Simulation summary

At the r2SCAN level, the lithium niobium tungsten oxide Li5Nb5W3O24 (No. 1) shows a theoretical Eg of 3.32 eV.
According to r2SCAN, Sc2Rh6C (Fm-3m) has a theoretical Eg of 0.00 eV.
According to HSE06, the lithium indium bromide LiIn3Br6 (No. 14) has a theoretical Eg of 2.19 eV.
At the HSE06 level, the rubidium antimonide RbSb (No. 19) shows a theoretical Eg of 1.13 eV. Experiment gives it a band gap of 0.88 eV.
At the HSE06 level, rhombohedral lead scandium tantalate shows a theoretical Eg of 4.08 eV.
According to HSE06, the strontium gold oxide Sr5Au2O8 (No. 139) has a theoretical Eg of 2.98 eV.
According to G0W0 with spin-orbit coupling, PtSnS (Pca21) has a theoretical Eg of 1.04 eV.
According to r2SCAN, the potassium copper selenide KCu8Se2 (No. 65) has a theoretical Eg of 0.00 eV.
According to HSE06, CsSb4F13 (I-4) has a theoretical Eg of 6.05 eV.
At the HSE06 level, silver(I) arsenate (Ag3AsO4) (No. 218) shows a theoretical Eg of 1.32 eV. Measurements on it find a band gap of 1.6 eV (powder).
At the HSE06+D3 level, BaSbO2Cl (No. 63) shows a theoretical Eg of 4.05 eV.
According to r²SCAN+rVV10, InHSeS (No. 36) has a theoretical Eg of 1.77 eV.
According to r²SCAN+rVV10, ZnSe2O4 (P21/c) has a theoretical Eg of 1.34 eV.
At the DD-RSH-CAM with spin-orbit coupling level, ZnCN2 (I-4m2) shows a theoretical Eg of 5.67 eV. As measured, ZnCN2 (I-42d) has a band gap of 4.32 eV (indirect gap).
According to HSE06, silicon diselenide (SiSe2) (No. 122) has a theoretical Eg of 3.28 eV. Experimentally, SiSe2 (phase not stated) has a band gap of 2.4 eV.
According to HSE06, the titanium osmium sulfide TiOsS (No. 216) has a theoretical Eg of 0.00 eV.
At the HSE06 level, AlCuGeSiAs4 (No. 82) shows a theoretical Eg of 1.25 eV.
According to r2SCAN, the magnesium tantalum nitride Mg2TaN3 (No. 12) has a theoretical Eg of 1.54 eV.
According to HSE06, the calcium silver antimonide CaAgSb (No. 62) has a theoretical Eg of 0.53 eV.
According to HSE06, AgWO3(OH)·H2O (No. 4) has a theoretical Eg of 3.08 eV.
According to HSE06, La2Si4CN6 (No. 62) has a theoretical Eg of 3.37 eV.
At the HSE06 level, silicon dioxide (SiO2) (No. 191) shows a theoretical Eg of 7.15 eV. As measured, SiO2 (phase not stated) has a band gap of 9.0 eV (300 K).
At the HSE06 level, lead bromofluoride (PbBrF) (No. 62) shows a theoretical Eg of 4.27 eV.
According to r2SCAN, LiMg2Zr (P4/mmm) has a theoretical Eg of 0.00 eV.
At the HSE06 level, the cesium indium selenide CsInSe2 (No. 122) shows a theoretical Eg of 2.26 eV. Experimentally, CsInSe2 (phase not stated) has a band gap of 2.81 eV.
At the r2SCAN level, the zirconium ruthenium hydride ZrRuH3 (No. 221) shows a theoretical Eg of 0.00 eV.
According to HSE06, BeCN2 (No. 119) has a theoretical Eg of 4.91 eV.
According to HSE06, ScGaN2 (P3m1) has a theoretical Eg of 3.76 eV.
According to r2SCAN, lithium cyanate (LiOCN) (No. 160) has a theoretical Eg of 5.35 eV.
At the r²SCAN+rVV10 level, calcium bromide chloride (CaBrCl) (No. 29) shows a theoretical Eg of 5.34 eV.
At the HSE06 level, ordered Ba0.5Sr0.5S (No. 166) shows a theoretical Eg of 3.22 eV.
At the r2SCAN level, the cesium mercury arsenide CsHgAs (No. 12) shows a theoretical Eg of 0.79 eV.